crystal  space group  case  expt.  theory  remark  result
As2Ga5N2Sb  R3m  (0001)-plane biaxial strain: -1%  -  SevenNet-0 (machine-learned potential)  -  cell volume per atom 19.7 Å³/atom
CoNiSi2  Pmc2_1  -  -  r2SCAN+SOC  -  average DOS within approximately ±0.2 eV of the Fermi level 0.298 states/eV per atom
Ba2LuPO6  Fm-3m  -  -  MACE-MPA-0 (machine-learned potential)  -  polycrystalline longitudinal sound velocity 6.010 km/s; polycrystalline shear wave velocity 3.526 km/s; elastic-constant Debye temperature TD 497.7 K
h-MgO  P63/mmc  -  MgO (magnesia, Fm-3m): band gap 7.8 eV  mBJ  -  calculated minimum direct band gap 5.748 eV
Ag2Cl6RbY  R-3  -  -  HSE06  -  formation energy from the elements -1.70 eV atom⁻¹
FNTh  R-3m  (0001)-plane biaxial strain: +1.5%  -  PBEsol  without LO-TO splitting  highest Γ-point phonon frequency 566 cm-1
MgO4W  P2_1/c  -  MgO4W (P2/c): volume 11.00 Å³/atom (diffraction)  r2SCAN+rVV10  -  cell volume per atom 26.8 Å³/atom
CaGeSiZn2  I-4m2  -  -  PBEsol  -  formation energy from the elements -0.26 eV atom⁻¹